zinc-blende SnGe (-1.5% biaxial strain in the (110) plane) was studied in GFN1-xTB (tight binding), where its volume equals 28 Å³ per atom.

Hf5C2N3 (R-3m) was studied in PBE, where its volume equals 12 Å³ per atom.

In experiments on unstrained Na2Te (Fm-3m), the volume is 32.42 Å³/atom (diffraction). antifluorite Na2Te (+0.8% uniaxial strain along [111]) was studied in SCAN (remark: doubtful: the cell may not be fully relaxed), where its volume equals 32 Å³ per atom.

In the lab, unstrained HfO2 (P21/c) shows a volume of 11.53 Å³/atom (diffraction). Within PBEsol, ferroelectric orthorhombic HfO2 (-1.6% uniaxial strain along [010]) is found to have a volume of 11 Å³ per atom.

As measured, GaN (P63mc) has a volume of 11.52 Å³/atom (diffraction). Within LDA, rock-salt GaN is found to have a volume of 9 Å³ per atom.

Experimentally, BN (F-43m) has a volume of 5.91 Å³/atom (diffraction). Within rev-vdW-DF2, BN (Fmm2) is found to have a volume of 9 Å³ per atom.

Within r²SCAN, MoNb2Si6 (C222) (-2.25% biaxial strain in the (001) plane) is found to have a volume of 14 Å³ per atom.

Within PBE, InScO3 (R32) is found to have a volume of 13 Å³ per atom.